We ran PBE on CaCN$_{2}$ (R$\bar{3}$m, rhombohedral) and found that its a is 3.716 angstrom and its cell parameter along the c axis is 14.86 angstrom. Experiment gives CaCN2 (R-3m) a = 3.701, c = 14.714 Å (diffraction).